DFT (r2SCAN) gives MgB (space group R-3m, rhombohedral) an electrical resistivity along the a axis at room temperature of 5.0 μΩ-cm and a c-axis resistivity at room temperature of 8.3 μΩ-cm.
DFT (r2SCAN) predicts that Bi2PtFeHf2 (space group I-42d, tetragonal) (at a temperature of 600 K) has a lattice thermal conductivity (kL) of 3.4 W/m-K, a lattice thermal conductivity κ_pure of isotopically pure material of 3.4 W/m-K, a κ_lat (grain size 100 nm) of 2.5 W/m-K, a thermal diffusivity α (lattice only) of 1.7 mm²/s, a ρc_v of 1.95 MJ/(m³ K) and an anharmonic phonon linewidth as a percentage of phonon frequency (weighted by heat capacity) of 1.6.
r²SCAN+rVV10 predicts that NaCsS (space group P4/nmm, tetragonal) has a cell volume per atom of 30 Å^3/atom. As measured, it has a volume of 30.43 Å³/atom (diffraction).
HSE06 with spin–orbit coupling gives In5CuSe4S4 (space group P-42m, tetragonal) a ratio of a-axis electrical conductivity to relaxation time at 900 K without doping of 0.0030 ×10¹⁸ per Ω m s and a σc/τ (undoped, 900 K) of 0.0026 ×10¹⁸ per Ω m s.
PBEsol with spin–orbit coupling gives cubic Laves phase Pt2La a ħω_max of 26 meV.
r²SCAN with spin–orbit coupling gives holes in Al2ZnTe4 (space group I-4, tetragonal) a S (900 K, doping 1e+18 cm⁻³) of 668 uV/K, a S (900 K, doping 1e+19 cm⁻³) of 470 uV/K, a S (900 K, doping 1e+20 cm⁻³) of 278 uV/K and a S (900 K, doping 1e+21 cm⁻³) of 116 uV/K.
r²SCAN+rVV10 gives MgAg2SiTe4 (space group I-42m, tetragonal) (remark: without LO-TO splitting) an ω_max(Γ) of 354 cm^-1.
hybrid DFT (HSE06) gives the Si 2p3/2 core level of NdMn2Si2 (space group I4/mmm) a binding energy with respect to EF of 98.68 eV.
r²SCAN+rVV10 gives CdErCsTe3 (space group Cmcm, orthorhombic) (at a temperature of 300 K) a phonon frequency at which cumulative κ_lat reaches 50% of the total of 31 cm^-1 and a phonon frequency at which cumulative κ_lat reaches 90% of the total of 77 cm^-1.
r²SCAN+U gives CoMgCuF6 (space group C2/c, monoclinic) (at a temperature of 600 K) a median MFP of heat-carrying phonons of 3.3 nm, a thermal-conductivity-weighted median phonon group velocity of 2.6 km/s and a median relaxation time τ of the heat carriers of 1.2 ps.
r²SCAN and r²SCAN+rVV10 predicts that Ga2BaTe2Se2 (space group Cccm, orthorhombic) has an ε∞ of 6.45, an ionic dielectric constant ε_ion of 3.89, a RI of 2.54, a Δn of 0.478, a below-gap reflectance of 0.189 and a clamped-ion polarisability of 34.7 Å³ per formula unit.
DFT (r2SCAN) gives Ti4Pb2O9F2 (space group C2/m, monoclinic) an RMS atomic displacement (O, a axis, 298 K) of 0.088 Å, a u_rms(O) along b at 298 K of 0.089 Å, a root mean square atomic displacement (O, ∥ c, 298 K) of 0.092 Å, an RMS atomic displacement (F, a axis, 298 K) of 0.101 Å, a u_rms(F) along b at 298 K of 0.103 Å and a root mean square atomic displacement (F, ∥ c, 298 K) of 0.100 Å.
HSE06 with spin–orbit coupling gives n-type conduction in C (space group Fd-3m, cubic) a highest power factor normalised by the relaxation time at room temperature of 22 ×10¹⁰ W/(m K² s), a highest power factor normalised by the relaxation time at 600 K of 62 ×10¹⁰ W/(m K² s) and a highest power factor normalised by the relaxation time at 900 K of 110 ×10¹⁰ W/(m K² s).
PBEsol+U predicts that Pd2OF3 (space group Pm) has a stiffness matrix element C44 of 28.5 GPa, a stiffness matrix element C55 of 75.2 GPa, a stiffness matrix element C66 of 16.9 GPa, a stiffness matrix element C15 of -9.6 GPa, a stiffness matrix element C25 of -2.9 GPa and a stiffness matrix element C35 of 1.3 GPa.
DFT (r2SCAN) predicts that CsCl-type GaRu has a centroid of the Ru-projected phonon DOS of 148 cm^-1 and a centroid of the Ga-projected phonon DOS of 185 cm^-1.
DFT (r2SCAN) gives inverse spinel Ga2CuO4 (space group Imma, orthorhombic) (at a temperature of 300 K) a phonon frequency at which cumulative κ_lat reaches 50% of the total of 72 cm^-1 and a phonon frequency at which cumulative κ_lat reaches 90% of the total of 187 cm^-1.
r²SCAN+U predicts that Ba2VO3F (space group Pmmn) has a lattice vibrational free energy at 50 K of 48 meV atom⁻¹, a lattice vibrational free energy at 100 K of 45 meV atom⁻¹, a lattice vibrational free energy at 200 K of 31 meV atom⁻¹, a lattice vibrational free energy at 298 K of 8 meV atom⁻¹, a lattice vibrational free energy at 600 K of -102 meV atom⁻¹ and a lattice vibrational free energy at 1000 K of -306 meV atom⁻¹.
HSE06 with spin–orbit coupling predicts that holes in ZnCs3H5 (space group I4/mcm, tetragonal) has a S (300 K, doping 1e+18 cm⁻³) of 458 uV/K, a S (300 K, doping 1e+19 cm⁻³) of 264 uV/K, a S (300 K, doping 1e+20 cm⁻³) of 100 uV/K and a S (300 K, doping 1e+21 cm⁻³) of 29 uV/K.
r²SCAN+rVV10 gives PdSe6Br2 (space group P-1, triclinic) (at a temperature of 300 K) a median velocity of phonons carrying heat along the best-conducting direction of 1.5 km/s and a median phonon lifetime (heat-carrying modes, κ_max direction) of 7.1 ps.
DFT (r2SCAN) gives VBaTlO4 (space group Pnma, orthorhombic) (remark: has imaginary modes; without LO-TO splitting) an ω_max(Γ) of 861 cm^-1.
r²SCAN and r²SCAN+rVV10 predicts that InAlSnF6 (space group Cm) has a frequency of the highest polar LO mode of 672 cm^-1.
r²SCAN+rVV10 gives Lu2Se3 (space group Fddd, orthorhombic) (at a temperature of 600 K) a median MFP of heat-carrying phonons of 31 nm, a thermal-conductivity-weighted median phonon group velocity of 1.8 km/s and a median relaxation time τ of the heat carriers of 14 ps.
HSE06 with spin–orbit coupling gives holes in Li2ZnSnS4 (space group Pc) a S (900 K, doping 1e+18 cm⁻³) of 741 uV/K, a S (900 K, doping 1e+19 cm⁻³) of 543 uV/K, a S (900 K, doping 1e+20 cm⁻³) of 347 uV/K and a S (900 K, doping 1e+21 cm⁻³) of 164 uV/K.
DFT (r2SCAN) predicts that ReInSr2O6 (space group P2_1/c, monoclinic) has a cell volume per atom of 13 Å^3/atom.